Computed values

Q: What does r2SCAN give for tetragonal Y2Au5P2 (P4/mmm)?
A: The DOS within ~0.2 eV of EF is 0.428 states/eV per atom.

Task: estimate the BEEF-vdW result for tetragonal FeCu4S5 (I-4).
Answer: DOS within ~0.2 eV of EF 0.669 states/eV per atom, spin polarisation near the Fermi level 39.73 % and maximum spin magnetic moment on a single atom 2.680 μB

Task: estimate the r2SCAN result for tetragonal SrCd4Mg (P4/mmm).
Answer: DOS within ~0.2 eV of EF 0.369 states/eV per atom

Q: What does r²SCAN+rVV10 give for Ge2SiC (R-3m) (at 2 GPa)?
A: The DOS within ~0.2 eV of EF is 0.194 states/eV per atom.

Task: estimate the r2SCAN result for tetragonal Zr5RuFe4 (P4/mmm) (with the lattice vectors of Ti5RuFe4).
Answer: DOS within ~0.2 eV of EF 0.405 states/eV per atom

Task: estimate the LDA result for tetragonal Fe4Al (I4/m).
Answer: DOS within ~0.2 eV of EF 1.342 states/eV per atom, spin polarisation near the Fermi level -2.28 % and maximum spin magnetic moment on a single atom 1.862 μB

Task: estimate the mBEEF result for monoclinic Fe2Au6Li (C2/m).
Answer: DOS within ~0.2 eV of EF 0.575 states/eV per atom, spin polarisation near the Fermi level -56.29 % and maximum spin magnetic moment on a single atom 3.281 μB

Task: estimate the r²SCAN+D3(BJ) result for trigonal Zr3S5Te (P3m1).
Answer: DOS within ~0.2 eV of EF 0.199 states/eV per atom

Q: What does PBEsol give for rhombohedral Hf3Ru4Zn (R-3m) (biaxial ε∥ = +1%, (0001) plane)?
A: The DOS within ~0.2 eV of EF is 0.481 states/eV per atom, the E_strain is 3.368 meV per atom and the average in-plane stress (σxx + σyy)/2 (tensile > 0) is 3.499 GPa.

Q: What does BLYP give for Ca2Ag (P-62m) (remark: doubtful)?
A: The DOS within ~0.2 eV of EF is 0.776 states/eV per atom.

Task: estimate the PBEsol+SOC result for tetragonal LiZr2Mo (P4/mmm).
Answer: DOS within ~0.2 eV of EF 1.178 states/eV per atom and mean Fermi velocity ⟨vF⟩ 2.675 10⁵ m/s

Q: What does rev-vdW-DF2 give for monoclinic WOI3 (C2/m) (with the lattice vectors of WOBr3)?
A: The DOS within ~0.2 eV of EF is 0.775 states/eV per atom.

Task: estimate the HSE06 result for LaSmRh4Si4 (Cmmm).
Answer: DOS within ~0.2 eV of EF 0.349 states/eV per atom and spin polarisation near the Fermi level 9.65 %

Q: What does LDA give for rhombohedral Sc4Pt2PdNi (R-3m)?
A: The DOS within ~0.2 eV of EF is 0.683 states/eV per atom.

Task: estimate the rSCAN result for orthorhombic Mn3B4 (Immm) (P = 16 GPa).
Answer: DOS within ~0.2 eV of EF 0.319 states/eV per atom, spin polarisation near the Fermi level -4.67 % and maximum spin magnetic moment on a single atom 2.340 μB
Measurements on Mn3B4 (Immm) at ambient pressure find an ordered moment of 2.92 μB (for Mn, the larger of two Mn sites' saturated moments, by neutron diffraction).

Q: What does r2SCAN give for MnP-type nickel monogermanide (shear strain of +2.25% between the [010] and [100] directions)?
A: The DOS within ~0.2 eV of EF is 0.302 states/eV per atom, the E_strain is 2.490 meV per atom and the shear stress σs is 2.649 GPa.

Q: What does LDA give for hexagonal FeCoPt (P63/mmc) (P = 1.5 GPa)?
A: The DOS within ~0.2 eV of EF is 0.578 states/eV per atom, the spin polarisation near the Fermi level is -46.60 % and the maximum spin magnetic moment on a single atom is 2.660 μB.

Q: What does LDA give for rhombohedral Y2CS (R-3m)?
A: The DOS within ~0.2 eV of EF is 0.081 states/eV per atom.

Task: estimate the PBEsol result for Ta6C3N (R3).
Answer: DOS within ~0.2 eV of EF 0.465 states/eV per atom

Task: estimate the rVV10 result for NbSn2S6 (C2/m).
Answer: DOS within ~0.2 eV of EF 0.272 states/eV per atom, polycrystalline shear modulus in the Voigt-Reuss-Hill approximation 21.48 GPa, E_Hill 54.01 GPa and ν (Hill average) 0.257

Task: estimate the PBEsol result for hexagonal Hf4InC2As (P-6m2).
Answer: DOS within ~0.2 eV of EF 0.395 states/eV per atom

Task: estimate the optPBE-vdW result for tetragonal La2Ir3CuTl4 (P-4m2).
Answer: DOS within ~0.2 eV of EF 0.429 states/eV per atom

Task: estimate the SCAN result for dhcp aluminium.
Answer: DOS within ~0.2 eV of EF 0.384 states/eV per atom and mean Fermi velocity ⟨vF⟩ 13.38 10⁵ m/s

Task: estimate the r2SCAN result for tetragonal CaAg2Ge2 (I4/mmm) (biaxial ε∥ = +1.5%, (001) plane).
Answer: DOS within ~0.2 eV of EF 0.284 states/eV per atom, E_strain 2.736 meV per atom and average in-plane stress (σxx + σyy)/2 (tensile > 0) 1.475 GPa

Task: estimate the r2SCAN result for tetragonal Hf2Ir2CoNiAl2 (P-4m2) (uniaxially strained by +2% along [100]).
Answer: DOS within ~0.2 eV of EF 0.415 states/eV per atom, spin polarisation near the Fermi level 31.96 %, maximum spin magnetic moment on a single atom 1.432 μB, E_strain 3.804 meV per atom and uniaxial stress (tension positive) 4.025 GPa

Task: estimate the HSE06 result for hexagonal Sc3Pd2Ga4 (P-6).
Answer: DOS within ~0.2 eV of EF 0.240 states/eV per atom

Task: estimate the r²SCAN+D3(BJ) result for rhombohedral Bi3Se4 (R-3m) (uniaxially strained by -1% along [0001]).
Answer: DOS within ~0.2 eV of EF 0.382 states/eV per atom, E_strain 0.221 meV per atom and uniaxial stress (tension positive) -0.211 GPa

Task: estimate the rSCAN result for tetragonal Sr2Zn3Ga4Pb (P-4m2).
Answer: DOS within ~0.2 eV of EF 0.323 states/eV per atom

Task: estimate the r2SCAN result for orthorhombic PdNiCuSn (Pmmm) (shear strain of +3.6% between the [001] and [010] directions).
Answer: DOS within ~0.2 eV of EF 0.412 states/eV per atom, mean Fermi velocity ⟨vF⟩ 6.205 10⁵ m/s, E_strain 3.238 meV per atom and shear stress σs 2.165 GPa

Task: estimate the r²SCAN-L result for cubic Laves phase ScNi2 (uniaxially strained by +2% along [001]).
Answer: DOS within ~0.2 eV of EF 0.729 states/eV per atom

Task: estimate the TASK result for β-chromium heminitride (P-31m).
Answer: DOS within ~0.2 eV of EF 0.971 states/eV per atom

Task: estimate the r²SCAN-L result for rock-salt indium monophosphide (Fm-3m) (biaxial ε∥ = -0.5%, (001) plane).
Answer: DOS within ~0.2 eV of EF 0.538 states/eV per atom, mean Fermi velocity ⟨vF⟩ 6.524 10⁵ m/s, E_strain 0.548 meV per atom and average in-plane stress (σxx + σyy)/2 (tensile > 0) -0.859 GPa